Calculated properties

| Compound | Space group | Functional | Remark | Result | observed |
|---|---|---|---|---|---|
| ZrB2C2 | Pbam | DFT-PBE | - | V/N 9.4 Å^3/atom | - |
| Al2CdMoZr3 | Pmmm | DFT-r2SCAN | - | calculated band gap 0.00 eV | - |
| FeThSi | P4/nmm | DFT-r2SCAN | - | enthalpy of formation -0.51 eV per atom | - |
| YbOCl | R-3m | DFT-r2SCAN | the magnetic order is undecided | maximum local moment m_max 0.92 Bohr magnetons; saturation magnetisation μ_0M_s 0.20 T; lowest energy among non-FM spin configurations, referenced to FM 0.0 meV per magnetic atom | saturation moment per atom 0.5333 μB (layered trigonal R-3m, single crystal, in a saturating field, along c, 1.8 K, vibrating sample magnetometry) |
| Pt2Li | Fd-3m | the RPA on formation and cohesion (on PBEsol's orbitals) | - | RPA formation energy -0.34 eV per atom | - |
| VFeBa2O5 | Cmmm | r2SCAN+U | - | maximum local moment m_max 3.33 Bohr magnetons; saturation magnetisation μ_0M_s 0.00 T; lowest energy among non-FM spin configurations, referenced to FM -35 meV per magnetic atom | - |
| CrMnNa3S5 | C2/m | DFT-PBE | - | V/N 18.6 Å^3/atom | - |
| LaCCl | C2/m | r2SCAN+rVV10 | - | single-layer E_vac − E_VBM (E_vac − EF for a metal) 4.58 eV; vacuum-level shift from one side of a freestanding layer to the other 0.00 eV; calculated band gap increase from bulk to freestanding monolayer 0.00 eV; isolated-layer net areal moment density m/A 0 μB per nm²; E_exf per unit area 13.3 meV/Å² | - |